First-principles data

intermetallic NbRh$_2$Al$_3$ (space group P4/mmm, tetragonal) was studied in HSE, where its volume per atom equals 14.2 A^3/atom. intermetallic Ti$_3$MoCuNi (space group I4/mmm, tetragonal) (-1% biaxial strain in the (110) plane) was studied in EAM (force field) (remark: without LO-TO splitting), where its highest-frequency Γ mode without LO–TO splitting equals 292 1/cm. Within vdW-DF3-opt2, BaSe2 (space group C2/c) is found to have a volume per atom of 32.7 A^3/atom. In the lab, it shows a volume of 33.10 Å³/atom (diffraction). BiSb3P4O4 (space group P1) was studied in MACE-MPA-0+D3(BJ) (machine-learned potential), where its bulk elastic modulus equals 34 GPa.